Crystal, Space group, expt., Theory, Remark, Result
Ag8GeS6, Pna21, band gap 1.4 eV (single crystal), vdW-DF3-opt2, it relaxed far from the starting structure, calculated minimum direct band gap 0.51 eV
CdI2-type manganese iodide, -, "a = 4.16, c = 6.82 Å (CdI2 type)", revPBE+D3, D3 may have made this false, cell parameter a 4.042 Å; c-axis length 6.607 Å
CoTiO3, R-3, "highest zone-centre phonon 695 cm⁻¹ (powder, Raman spectroscopy)", DFT (LDA), without LO-TO splitting, highest phonon wavenumber at q = 0 (without LO–TO splitting) 617 1/cm
LiN3 (lithium azide), C2/m, -, SCAN, -, aggregate shear modulus 18.4 GPa; polycrystalline Young's modulus E 47.9 GPa; effective isotropic Poisson ratio 0.306; c11 74.1 GPa; c12 20.8 GPa; c13 18.6 GPa